DFT results

Task: estimate the HSE06 hybrid DFT result for RbDyO2 (R-3m) (remark: 4f levels left out).
Answer: calculated band gap 5.07 eV

Task: estimate the r²SCAN+D4 result for WO2F2 (Pmc21).
Answer: calculated band gap 2.89 eV

Task: estimate the HSE06 hybrid DFT result for Ag2ZnP2O7 (P42/mnm).
Answer: calculated band gap 4.04 eV

Task: estimate the r²SCANh result for Li3LaAs2 (P-3m1).
Answer: calculated band gap 1.15 eV

Q: What does an optimally tuned hybrid with spin-orbit coupling give for Ag2InGaSe4 (I-4)?
A: The calculated band gap is 1.40 eV.
In experiments on AgGa0.5In0.5Se2 (alloy, I-42d), the band gap is 1.4 eV (optical transmission edge).

Task: estimate the r²SCAN+rVV10 result for Ca3Au3In (Pnma).
Answer: calculated band gap 0.00 eV

Q: What does HSE06 hybrid DFT give for beta-Tl2TeO3?
A: The calculated band gap is 3.10 eV.

Q: What does HSE06 hybrid DFT give for Ag3MnF7 (Cm)?
A: The calculated band gap is 2.45 eV.

Task: estimate the HSE06 hybrid DFT result for In3AlP4 (P-43m).
Answer: calculated band gap 2.01 eV
In the lab, In3AlP4 (alloy, P63mc) shows a band gap of 2.05 eV (nanostructure, 300 K, cathodoluminescence).

Task: estimate the HSE06 hybrid DFT result for scheelite-type CaMoO4 (I41/a).
Answer: calculated band gap 4.86 eV
Measurements on it find a band gap of 3.79 eV (tetragonal scheelite, powder, UV-vis diffuse reflectance).

Task: estimate the evGW0 result for chalcopyrite CdSnP2 (I-42d).
Answer: calculated band gap 1.17 eV
Experimentally, it has a band gap of 1.17 eV (chalcopyrite).

Task: estimate the r2SCAN meta-GGA result for SrRh4As12 (Im-3).
Answer: calculated band gap 0.00 eV

Q: What does r2SCAN meta-GGA give for Fe2Ni3 (P4/mmm)?
A: The calculated band gap is 0.00 eV.

Q: What does HSE06 hybrid DFT give for LiGeSbTe3 (P1)?
A: The calculated band gap is 0.43 eV.

Task: estimate the r²SCANh result for SrHg16Cd15O32 (C2/m).
Answer: calculated band gap 1.86 eV

Task: estimate the HSE06 hybrid DFT result for Sr3CaTi4O12 (Pm).
Answer: calculated band gap 3.65 eV

Task: estimate the HSE06 hybrid DFT result for Y5CuSe4 (C2/m).
Answer: calculated band gap 0.00 eV

Q: What does HSE06 hybrid DFT give for Cu16Fe8GeSi7Se32 (C2)?
A: The calculated band gap is 1.82 eV.

Task: estimate the HSE06 hybrid DFT result for Cu4TiTe4 (I-42m).
Answer: calculated band gap 1.56 eV

Task: estimate the HSE06 hybrid DFT result for AlS (Pnnm).
Answer: calculated band gap 2.58 eV

Q: What does HSE06 hybrid DFT give for KZn4As2P (P4/mmm)?
A: The calculated band gap is 0.69 eV.

Task: estimate the HSEsol result for Cu3TaTe2Se2 (Cmm2).
Answer: calculated band gap 1.86 eV

Q: What does HSE06 with spin-orbit coupling give for ZnInON (P3m1)?
A: The calculated band gap is 1.08 eV.

Q: What does HSE06 hybrid DFT give for K2HgGeTe4 (I-42m)?
A: The calculated band gap is 0.91 eV.

Task: estimate the HSE06 hybrid DFT result for Y16InRu15O48 (P-1).
Answer: calculated band gap 1.74 eV

Q: What does HSE06 hybrid DFT give for Co8Rh15MoS32 (R-3m)?
A: The calculated band gap is 1.06 eV.

Task: estimate the r²SCANh result for In7Ga25N32 (P-43m) (without spin polarization).
Answer: calculated band gap 2.16 eV

Task: estimate the HSEsol result for Ag18MnN6Se5O18 (P1).
Answer: calculated band gap 0.73 eV

Task: estimate the HSE06 hybrid DFT result for Cs3Eu4CdMo8O32 (P1).
Answer: calculated band gap 0.00 eV

Q: What does GW (G0W0@HSE06) give for Ag2SiTe2Se (Cmc21) (start: HSE06)?
A: The calculated band gap is 1.39 eV.

Q: What does r2SCAN meta-GGA give for Na2Mg5(PO4)4 (P-1)?
A: The calculated band gap is 5.90 eV.

Task: estimate the HSE06 hybrid DFT result for BeAl2GeN4 (I-42m).
Answer: calculated band gap 4.52 eV